- HfZr3Zn8 (P3m1): PBEsol a-axis lattice constant 5.190 Å, lattice parameter c 8.244 Å, mass per unit volume 8.421 g/cm³, average nearest-neighbour interatomic distance 2.679 Å
- AlBa₂Pt (R3m): r2SCAN a-axis lattice constant 4.436 Å, lattice parameter c 27.21 Å, mass per unit volume 5.337 g/cm³, average nearest-neighbour interatomic distance 2.992 Å
- SbSe₂ (C2/m), +2% biaxial strain parallel to (001): HSE06+D3 a-axis lattice constant 11.55 Å, unit-cell edge length b 4.103 Å, lattice parameter c 7.989 Å, mass per unit volume 5.283 g/cm³, average nearest-neighbour interatomic distance 2.496 Å, smallest first-neighbour distance of antimony 2.564 Å
- Mo₂Se₃Sn₂Te₅ (Cm), at 8 GPa: r2SCAN+rVV10 a-axis lattice constant 25.32 Å, unit-cell edge length b 3.424 Å, lattice parameter c 6.798 Å, mass per unit volume 7.689 g/cm³, average nearest-neighbour interatomic distance 2.622 Å, Sn-site bond length averaged over the 6 nearest neighbours 2.901 Å
- Hf₂Pt₂Se₅Te₃ (Pm): rev-vdW-DF2 a-axis lattice constant 6.235 Å, unit-cell edge length b 3.806 Å, lattice parameter c 12.51 Å, mass per unit volume 8.548 g/cm³, average nearest-neighbour interatomic distance 2.610 Å, β angle of the conventional unit cell 93.91 degrees
- O (P4₂/mnm), at 4 GPa: HSE06+D3 a-axis lattice constant 4.120 Å, lattice parameter c 3.205 Å, mass per unit volume 1.954 g/cm³, average nearest-neighbour interatomic distance 1.206 Å, smallest first-neighbour distance of oxygen 1.206 Å, first-shell O bond distance (max.) 1.206 Å; vs observed: O2 (solid) at ambient pressure: density = 1.542 g/cm³ (4.2 K)
- Fe₂Ni₃V (P4/mmm): PBEsol a-axis lattice constant 2.473 Å, lattice parameter c 10.75 Å, mass per unit volume 8.557 g/cm³, average nearest-neighbour interatomic distance 2.473 Å, smallest first-neighbour distance of nickel 2.473 Å, first-shell Ni bond distance (max.) 2.542 Å
- FeIrNiGa (F-43m): r2SCAN a-axis lattice constant 5.897 Å, mass per unit volume 12.19 g/cm³, average nearest-neighbour interatomic distance 2.554 Å
- CCu₃S₄ (I-42m), +1% axial strain in the [001] direction: r2SCAN a-axis lattice constant 5.007 Å, lattice parameter c 9.812 Å, mass per unit volume 4.467 g/cm³, average nearest-neighbour interatomic distance 2.014 Å, smallest first-neighbour distance of sulfur 1.862 Å, first-shell S bond distance (max.) 1.862 Å
- GeMn₈ (I4/mmm), +1.6% biaxial strain parallel to (001): r2SCAN a-axis lattice constant 7.570 Å, lattice parameter c 3.434 Å, mass per unit volume 8.644 g/cm³, average nearest-neighbour interatomic distance 2.368 Å, smallest first-neighbour distance of manganese 2.319 Å, first-shell Mn bond distance (max.) 2.683 Å
- Br₂La₂Sn (R-3m), +2% biaxial strain parallel to (0001): HSE06+D3 a-axis lattice constant 4.639 Å, lattice parameter c 29.82 Å, mass per unit volume 4.987 g/cm³, average nearest-neighbour interatomic distance 3.148 Å, smallest first-neighbour distance of lanthanum 3.130 Å, first-shell La bond distance (max.) 3.222 Å
- Al₄As₈Ga₃In (C2), at 4.5 GPa: HSE06 a-axis lattice constant 11.24 Å, unit-cell edge length b 11.26 Å, lattice parameter c 7.955 Å, mass per unit volume 4.803 g/cm³, average nearest-neighbour interatomic distance 2.423 Å, smallest first-neighbour distance of gallium 2.411 Å
- GeSi₃Sn₄ (P3m1), at 1 GPa: r2SCAN a-axis lattice constant 4.183 Å, lattice parameter c 14.21 Å, mass per unit volume 4.872 g/cm³, average nearest-neighbour interatomic distance 2.551 Å, smallest first-neighbour distance of tin 2.581 Å, first-shell Sn bond distance (max.) 2.718 Å
- LiAgPb2Cl6 (R3): PBEsol a-axis lattice constant 6.992 Å, lattice parameter c 18.09 Å, mass per unit volume 4.827 g/cm³, average nearest-neighbour interatomic distance 2.624 Å
- Pd6NiBi (P4/mmm), +1% uniaxial strain along [001]: PBEsol a-axis lattice constant 3.958 Å, lattice parameter c 7.778 Å, mass per unit volume 12.35 g/cm³, average nearest-neighbour interatomic distance 2.708 Å, smallest first-neighbour distance of palladium 2.678 Å, first-shell Pd bond distance (max.) 2.875 Å
- CoNi₄Pt₃ (C2/m): r2SCAN a-axis lattice constant 16.77 Å, unit-cell edge length b 2.663 Å, lattice parameter c 4.587 Å, mass per unit volume 14.31 g/cm³, average nearest-neighbour interatomic distance 2.545 Å, β angle of the conventional unit cell 95.16 degrees
- Ta6AgAu (P4/mmm): r2SCAN a-axis lattice constant 3.366 Å, lattice parameter c 25.18 Å, mass per unit volume 16.19 g/cm³, average nearest-neighbour interatomic distance 2.837 Å
- Ca₂IrNi₃P₄ (P-4m2), at 16 GPa: r2SCAN a-axis lattice constant 3.824 Å, lattice parameter c 9.145 Å, mass per unit volume 7.106 g/cm³, average nearest-neighbour interatomic distance 2.353 Å, smallest first-neighbour distance of phosphorus 2.169 Å, first-shell P bond distance (max.) 2.320 Å
- SeSn (P2₁/m), -2% axial strain in the [100] direction: rVV10 a-axis lattice constant 4.308 Å, unit-cell edge length b 4.358 Å, lattice parameter c 6.306 Å, mass per unit volume 5.824 g/cm³, average nearest-neighbour interatomic distance 2.779 Å, smallest first-neighbour distance of tin 2.779 Å; vs observed: unstrained SeSn (orthorhombic, Pnma): density = 6.19 g/cm³
- AgBr₇Rb₂ (I4/mmm): HSE06 a-axis lattice constant 8.099 Å, lattice parameter c 11.41 Å, mass per unit volume 3.718 g/cm³, average nearest-neighbour interatomic distance 2.801 Å
- Ba3Ge4 (Cmmm): r2SCAN a-axis lattice constant 11.83 Å, unit-cell edge length b 12.28 Å, lattice parameter c 12.17 Å, mass per unit volume 5.279 g/cm³, average nearest-neighbour interatomic distance 2.922 Å, smallest first-neighbour distance of barium 3.278 Å; vs observed: a = 11.799, b = 12.21, c = 12.097 Å (diffraction, on the paper's own axes)
- HgSe₃TeZn₃ (P3m1): r2SCAN a-axis lattice constant 4.138 Å, lattice parameter c 13.85 Å, mass per unit volume 6.154 g/cm³, average nearest-neighbour interatomic distance 2.515 Å
- Cd₄MgS₃Te₂ (R3m): HSE06 a-axis lattice constant 4.329 Å, lattice parameter c 53.32 Å, mass per unit volume 4.751 g/cm³, average nearest-neighbour interatomic distance 2.613 Å, smallest first-neighbour distance of sulfur 2.539 Å, first-shell S bond distance (max.) 2.610 Å
- Ir₇Nb₅ (Pmm2), +3.6% biaxial strain parallel to (001): r2SCAN a-axis lattice constant 2.928 Å, unit-cell edge length b 14.21 Å, lattice parameter c 4.649 Å, mass per unit volume 15.55 g/cm³, average nearest-neighbour interatomic distance 2.682 Å, smallest first-neighbour distance of iridium 2.595 Å
- Fe2PtNi3 (P4/mmm): PBEsol a-axis lattice constant 2.564 Å, lattice parameter c 10.58 Å, mass per unit volume 11.53 g/cm³, average nearest-neighbour interatomic distance 2.492 Å, smallest first-neighbour distance of platinum 2.564 Å, first-shell Pt bond distance (max.) 2.632 Å
- Mn2Fe3Pt3 (R3m), at 6 GPa: PBEsol (remark: doubtful: the run may have ended in a false, metastable or unconverged electronic or spin state) a-axis lattice constant 2.684 Å, lattice parameter c 50.25 Å, mass per unit volume 13.71 g/cm³, average nearest-neighbour interatomic distance 2.570 Å, smallest first-neighbour distance of platinum 2.621 Å, first-shell Pt bond distance (max.) 2.684 Å
- HfSeSi (P4/nmm): r2SCAN a-axis lattice constant 3.605 Å, lattice parameter c 8.332 Å, mass per unit volume 8.759 g/cm³, average nearest-neighbour interatomic distance 2.679 Å, smallest first-neighbour distance of silicon 2.549 Å, first-shell Si bond distance (max.) 2.775 Å; vs observed: a = 3.63, c = 8.32 Å (tetragonal), density = 8.65 g/cm³ (tetragonal, X-ray density)
- Fe4CoIn2 (R-3m), -1.5% uniaxial strain along [0001]: PBEsol a-axis lattice constant 4.224 Å, lattice parameter c 18.03 Å, mass per unit volume 9.155 g/cm³, average nearest-neighbour interatomic distance 2.432 Å, smallest first-neighbour distance of cobalt 2.451 Å, first-shell Co bond distance (max.) 2.615 Å
- MgMoN₂ (P6₃/mmc): PBEsol a-axis lattice constant 2.899 Å, lattice parameter c 10.51 Å, mass per unit volume 6.440 g/cm³, average nearest-neighbour interatomic distance 2.118 Å, smallest first-neighbour distance of molybdenum 2.108 Å, first-shell Mo bond distance (max.) 2.108 Å; vs observed: a = 2.924 Å (powder XRD)
- CoGa₂Hf (Cmcm): r2SCAN a-axis lattice constant 3.991 Å, unit-cell edge length b 9.402 Å, lattice parameter c 6.351 Å, mass per unit volume 10.51 g/cm³, average nearest-neighbour interatomic distance 2.467 Å
- C₁₄H₁₀Br₄FeS₉ (P-1), at 2 GPa: rVV10 a-axis lattice constant 7.321 Å, unit-cell edge length b 8.512 Å, lattice parameter c 19.00 Å, mass per unit volume 2.584 g/cm³, average nearest-neighbour interatomic distance 1.478 Å, smallest first-neighbour distance of iron 2.338 Å
- CdSc2SnO6 (R3), -1% uniaxial strain along [0001]: r2SCAN a-axis lattice constant 5.448 Å, lattice parameter c 14.41 Å, mass per unit volume 5.607 g/cm³, average nearest-neighbour interatomic distance 2.073 Å, smallest first-neighbour distance of scandium 2.057 Å, first-shell Sc bond distance (max.) 2.211 Å